Calculated properties

Q: What does r2SCAN+rVV10 give for K4CuAgBi2 (C2/m) (remark: with spin-orbit coupling)?
A: The energy above the convex hull of competing phases is 51 meV atom⁻¹.

Task: estimate the optB86b-vdW result for orthorhombic Ga₃SbO₆F₂ (Cmmm).
Answer: calculated density 5.98 g/cm^3 and energy above the convex hull of competing phases 1 meV atom⁻¹

Q: What does r²SCAN give for orthorhombic strontium fluoride (SrF₂) (Pnma)?
A: The calculated density is 4.74 g/cm^3, the energy above the convex hull of competing phases is 27 meV atom⁻¹ and the cohesion energy is 5.40 eV/atom.
Measurements on SrF2 (Fm-3m) find a cohesive energy of 367.1 kcal/mol. Measurements on SrF2 (fluorite, Fm-3m) find a density of 4.24 g/cm³.

Q: What does r2SCAN+rVV10 give for rhombohedral Sc₂TeSe₂ (R-3m)?
A: The calculated density is 4.73 g/cm^3, the energy above the convex hull of competing phases is 82 meV atom⁻¹ and the cohesion energy is 4.98 eV/atom.

Task: estimate the r²SCAN result for rhombohedral LiYTe₂ (R-3m).
Answer: bulk modulus B_0 34 GPa

Task: estimate the r2SCAN+U result for bixbyite-type titanium sesquioxide.
Answer: mean atomic volume 11.1 Å³ per atom
When Ti2O3 (R-3c) is measured, the volume is 10.44 Å³/atom (diffraction).

Q: What does r²SCAN give for LiC6 (P6/mmm)?
A: The net spin moment is 0.00 μB/atom.

Task: estimate the PBEsol result for tetragonal HfZrGe₂O₈ (I-4).
Answer: bulk modulus B_0 227 GPa

Q: What does r²SCAN give for hexagonal Ru₈C₈H (P-6m2) (no spin)?
A: The calculated density is 9.40 g/cm^3, the cohesion energy is 6.00 eV/atom and the N(E_F) is 0.58 per eV per atom.

Q: What does r2SCAN+rVV10 give for CaAl2S4 (P-3m1)?
A: The shear elastic modulus is 23 GPa and the Young's modulus of elasticity is 57 GPa.

Task: estimate the HSE06 result for hexagonal Rb₂PaTaO₆ (P6₃/mmc).
Answer: calculated band-gap energy 4.39 eV

Q: What does r2SCAN+U give for rhombohedral CuCoAl₂O₆ (R3)?
A: The calculated density is 5.16 g/cm^3 and the energy above the convex hull of competing phases is 84 meV atom⁻¹.

Task: estimate the HSE06 result for triclinic PbLa₇Cu₁₆O₃₂ (P1).
Answer: E_f -1.54 eV/atom

Q: What does r²SCAN give for tetragonal Ba₃GeO₄ (P-4)?
A: The calculated smallest valence-to-conduction band separation at the same k-point is 1.33 eV.

Task: estimate the r2SCAN+rVV10 result for trigonal CaAg₂Te₂ (P-3m1).
Answer: E_f -0.79 eV/atom

Task: estimate the r²SCAN result for delafossite CuInO2 (R-3m).
Answer: bulk modulus B_0 140 GPa

Q: What does r²SCAN give for cubic NiSn₂ (Fm-3m)?
A: The E_f is -0.13 eV/atom.

Task: estimate the r2SCAN+D4 result for orthorhombic CuGaAlO₃(OH) (Pmn2₁).
Answer: bulk modulus B_0 153 GPa

Q: What does an estimate of Ce³⁺'s light (PBEsol ΔSCF and a learned potential's force constants) give for LaNbO4 (I41/a)?
A: The predicted Stokes shift ΔS of the Ce³⁺ activator is 0.29 eV and the estimated spectral width of each of the two luminescence bands of trivalent cerium at room temperature is 247 meV.

Task: estimate the r2SCAN+U ΔSCF result for tetragonal La₃Si₆N₁₁ (P4bm) (site: La1).
Answer: Ce³⁺ Stokes shift 0.34 eV

Task: estimate the r2SCAN+U result for CaCu6HgW8O32 (C2) (remark: the magnetic order is undecided).
Answer: largest local moment 0.75 Bohr magnetons, net magnetization 0.04 T and energy by which FM order is favored over the best competing order -3 meV per magnetic atom

Q: What does r²SCAN give for the neutral V_{O} defect in monoclinic PbCd₂HfO₆ (P2₁/c)?
A: The M_tot(with vacancy) − M_tot(pristine) is 0.00 Bohr magnetons.

Q: What does r²SCAN give for Zn2AuInS4 (R-3m)?
A: The shear elastic modulus is 25 GPa and the Young's modulus of elasticity is 67 GPa.

Task: estimate the r2SCAN+rVV10 result for NiAs-type CrSb (P63/mmc).
Answer: calculated density 7.02 g/cm^3, energy above the convex hull of competing phases -81 meV atom⁻¹, cohesion energy 3.42 eV/atom and N(E_F) 0.40 per eV per atom
In the lab, it shows a density of 7.11 g/cm³.

Q: What does r²SCAN give for the (100) surface of monoclinic Hf₂Sn (C2/m)?
A: The surface formation energy is 1.57 J/m^2.

Q: What does r²SCAN give for tetragonal TbYSb₂ (P4/mmm)?
A: The E_f is -1.40 eV/atom.

Q: What does r2SCAN+U+rVV10 give for monoclinic LiCa₂Mg₁₂Ni₄AlO₂₀ (C2/m)?
A: The E_f is -2.67 eV/atom.

Q: What does r²SCAN give for orthorhombic SrLa₂Rh₄As₄ (Pmmm)?
A: The net spin moment is 0.00 μB/atom.

Q: What does HSE06 give for orthorhombic K₂MgS₂ (Ibam)?
A: The calculated band-gap energy is 3.86 eV.

Q: What does r2SCAN+rVV10 give for Th3ReC4 (Pmmm)?
A: The bulk modulus B_0 is 177 GPa.

Task: estimate the HSE06 result for LaV3O9 (P21/m).
Answer: mean atomic volume 13.4 Å³ per atom

Task: estimate the r²SCAN result for tetragonal CaSc₃SiAs (P4/nmm).
Answer: calculated density 3.48 g/cm^3, energy above the convex hull of competing phases 49 meV atom⁻¹, cohesion energy 4.50 eV/atom and N(E_F) 0.54 per eV per atom